First-principles data

SrRhZn [P-6m2]
functional: vdW-DF
mean atomic volume: 25 Å³ per atom

stannite-type copper zinc silicon selenide
functional: DFT-r2SCAN
softest optical mode frequency at q = 0 (negative if unstable): 64.47 cm-1

AgBC4P2N2 [Cmm2]
functional: PET-OMAD-S (machine-learned potential)
remark: doubtful: the cell and its end members may not have kept one structure
excess enthalpy over a mechanical mixture of P-43m AgBC4N4 and P-43m AgBC4P4: -29.07 meV atom⁻¹

ZrTi3Si4 [Cm], -2% [100] uniaxial strain
functional: SG4
mean atomic volume: 15 Å³ per atom

zincblende aluminum antimonide, biaxial ε∥ = +0.8%, (110) plane
functional: WC
mean atomic volume: 30 Å³ per atom
measured: unstrained AlSb (F-43m): volume 28.86 Å³/atom (diffraction)

K6Au4BrCl [I4/mmm]
functional: DFT-r2SCAN
hole effective mass mh* harmonically averaged over directions: 0.252 mₑ

Os2O5 [C2/m]
functional: DFT-PBEsol
mean atomic volume: 13 Å³ per atom

YCoNiB2 [I-4m2]
functional: SevenNet-0 (machine-learned potential)
E_f: -0.6 eV/atom

CdZn3Se3Te [Cm], -1.5% uniaxial strain along [001]
functional: DFT-r2SCAN
mean atomic volume: 25 Å³ per atom

fluorine (F) [Fmmm]
functional: HSE06+D3
ρ: 1.980 g/cm³
measured: F2 (solid): density 1.9 g/cm³

LaInSeS [Pm]
functional: MACE-MPA-0 (machine-learned potential)
E_f: -1.3 eV/atom

SO3 [P21/c], +2.25% biaxial strain in the (001) plane
functional: DD-RSH-CAM
calculated direct gap Eg,dir: 10.98 eV

W2GaP [P4mm]
functional: DFT-PBEsol
density of states within about 0.2 eV of the Fermi energy: 0.271 states/eV per atom
average band velocity magnitude at EF: 3.961 10⁵ m/s
shear modulus (VRH average): 143.2 GPa
E_VRH: 344.3 GPa
elastic modulus C11: 370.3 GPa
elastic modulus C12: 139.6 GPa

Ca2SnGeSe4 [P2/m], biaxial ε∥ = -2.25%, (001) plane
functional: DFT-PBEsol
softest optical mode frequency at q = 0 (negative if unstable): 48.97 cm-1

ZnCd4SSe4 [Imm2], shear strain of +1.5% between the [100] and [010] directions
functional: MACE-MPA-0 (machine-learned potential)
remark: without LO-TO splitting
highest phonon wavenumber at q = 0 (without LO–TO splitting): 256 cm-1

NaLuO2 [P6_3/mmc]
functional: DFT-r2SCAN
softest optical mode frequency at q = 0 (negative if unstable): 33.79 cm-1
direction-averaged optical dielectric constant: 3.417
n_avg (long-wavelength limit, mean over directions): 1.849
signed birefringence (nε − nω): -0.228

HfIrCu [Cmcm], biaxial ε∥ = -1.5%, (010) plane
functional: r²SCAN+rVV10
density of states within about 0.2 eV of the Fermi energy: 0.516 states/eV per atom
E_strain: 6.621 meV atom⁻¹
mean in-plane normal stress in the tension-positive convention: -4.617 GPa

CaMnCr4Se8 [F-43m], +0.5% [111] uniaxial strain
functional: DFT-PBEsol
remark: without LO-TO splitting
highest phonon wavenumber at q = 0 (without LO–TO splitting): 287 cm-1

Cs2H2FCl3 [Fmm2], -2.4% [100] uniaxial strain
functional: M06-SX
calculated direct gap Eg,dir: 6.242 eV

BaPt2Ga2 [I4/mmm]
functional: vdW-DF-cx
E_f: -0.8 eV/atom

rocksalt gallium(III) nitride [Fm-3m], +2% strain along [001], no Poisson relaxation
functional: HSE06+BSE
n_BSE(589 nm): 2.876
measured: unstrained GaN (P63mc): refractive index 2.5 (298 K)

Li4AgAu3O4 [C2/m]
functional: DFT-HSE06
remark: without LO-TO splitting
highest phonon wavenumber at q = 0 (without LO–TO splitting): 540 cm-1

Al4PAs3 [Amm2]
functional: PBEsol+D3
CBM effective mass: 0.30 mₑ

ScCuOTe [P4/nmm]
functional: DFT-r2SCAN
ρ: 6.200 g/cm³
average nearest-neighbor distance: 2.389 Å
length of lattice vector a: 3.801 Å
unit-cell edge length c: 9.347 Å
average distance from the Sc site to its 4 nearest neighbors: 2.128 Å

CdAlInO4 [Imma]
functional: DFT-PBEsol
shear modulus (VRH average): 59.21 GPa
E_VRH: 157.6 GPa
highest Γ-point phonon frequency of the simulation cell: 647.6 cm-1
excess enthalpy over a mechanical mixture of Fd-3m CdAl2O4 and Fd-3m CdIn2O4: 31.70 meV atom⁻¹
Poisson's ratio from the Hill-averaged bulk and shear moduli: 0.331
speed of sound (longitudinal, polycrystalline): 6.124 km s⁻¹

Pb2Ge3 [C2/m]
functional: DFT-HSE06
calculated Eg: 0.0 eV

YLuV2O8 [I-4]
functional: r²SCAN+D3(BJ)-ATM
mean atomic volume: 11 Å³ per atom

BaZnCdO3 [Imm2]
functional: DFT-r2SCAN
ρ: 6.814 g/cm³
average nearest-neighbor distance: 2.188 Å
avg. distance from Zn to its 5 NNs: 2.114 Å
avg. distance from Cd to its 5 NNs: 2.240 Å

silver hexafluorophosphate (AgPF6) [Fm-3m]
functional: DFT-PBEsol
E_f: -2.2 eV/atom

Ba3PtO4 [I4/mmm], biaxial ε∥ = -0.5%, (001) plane
functional: r²SCAN+SOC
E_strain: 0.893 meV atom⁻¹
mean in-plane normal stress in the tension-positive convention: -1.585 GPa

Mo2SiGe [Cmmm]
functional: DFT-PBEsol
E_f: 0.0 eV/atom

aluminium telluride (Al2Te3) [R-3m]
functional: DFT (LDA)
density of states within about 0.2 eV of the Fermi energy: 0.288 states/eV per atom